compound  symmetry  method  mean atomic volume [Å^3/atom]  measured
Mg3MnScN4  Cm  DFT-HSE06  12.4  -
ThFe2As2  I4/mmm  DFT-r2SCAN  18.2  -
Ga3 Si4 Sr2  C2/m  DFT-r2SCAN  23.5  -
Au1 Ga1 O5 Si1  Pnnm  DFT-r2SCAN  13.2  -
Ge1 Sr1 W4  P-6m2  DFT-r2SCAN  19.5  -
MgSb2SiTe6  P-3  r2SCAN+rVV10  31.9  -
O1 S1 Sn1  P2/m  r2SCAN+rVV10  17.4  -
L10 CoNi  -  DFT-r2SCAN  10.6  -
Bi1 K1 O2  Fdd2  optB86b-vdW  18.5  Bi1 K1 O2 (C2/c): volume 18.92 Å³/atom (diffraction)
Cu3 In1 O6  Ia-3  DFT-r2SCAN  10.8  -
Ni3 P5 W1  P4/mmm  r2SCAN+rVV10  13.7  -
O2 Sn1 Sr1  P4/nmm  DFT-r2SCAN  16.5  -
La2 Ni1 Si1  Amm2  DFT-r2SCAN  24.2  -
Cu2 Hf1 O3  P6_3cm  DFT-r2SCAN  13.4  -
O3 Se2 Te2  P2_12_12_1  r2SCAN+rVV10  20.6  -
Cu2 Ni1 Zr1  Cmcm  DFT-r2SCAN  14.0  -
CaNiScO4  P21/c  r2SCAN+U  10.9  -
O5 Y4  P-1  DFT-r2SCAN  16.7  -
Ba1 In1 Si2 Y3  Pmc2_1  DFT-r2SCAN  28.3  -
MnBi  P4/mmm  DFT-r2SCAN  23.2  MnBi (P63/mmc): volume 24.50 Å³/atom (diffraction)
Zn2AlO2(AsO4)  P21/c  r2SCAN+rVV10  11.8  -
Cd1 Ni1 Pd2  P4/mmm  DFT-PBEsol  14.5  -
Ag2 Cu1 F6  P2_1/c  PBE0  13.8  -
Mn3 Nb3 Si2 Zn1  P-62c  DFT-r2SCAN  14.9  -